DFT results

DFT (PBEsol) predicts that SiPb (Pm-3m) has an energy of formation of 0.52 eV/atom.
DFT (PBE) gives rock-salt lead selenide (Fm-3m) a volume of 29.9 Å³/atom. When PbSe (Fm-3m) is measured, the volume is 28.67 Å³/atom (298 K, diffraction).
DFT (PBE) predicts that TiHfSi (P63/mmc) has a lowest optical phonon at the zone centre (negative if imaginary) of 110.1 cm⁻¹.
PET-MAD-S 1.6 (machine-learned potential) gives Rb2Cs2PCl (R-3m) an elastic constant C44 of 6.82 GPa, a Poisson's ratio (Hill average) of 0.276, a longitudinal speed of sound in a polycrystal of 2.491 km/s, a transverse speed of sound in a polycrystal of 1.385 km/s and an elastic Debye temperature of 128.4 K.
r2SCAN meta-GGA gives 2H-CuAlO2 (P63/mmc) (+1.2% biaxial strain in the (0001) plane) a volume of 10.1 Å³/atom. Experiment gives unstrained CuAlO2 (P63/mmc) a volume of 9.99 Å³/atom (diffraction).
r2SCAN+SOC predicts that trigonal Ga3SbN4 (P3m1) has a density of states at the Fermi level of 0.375 states/eV per atom.
SevenNet-l3i5 (machine-learned potential) predicts that Co2PtNiSi4 (Pm) (+2.4% uniaxial strain along [010], other dimensions held) has an energy relative to the unstrained cell of 3.927 meV/atom and a uniaxial stress, positive in tension of 4.040 GPa.
DFT (PBE) gives TaWB2 (R-3m) a volume of 11.6 Å³/atom.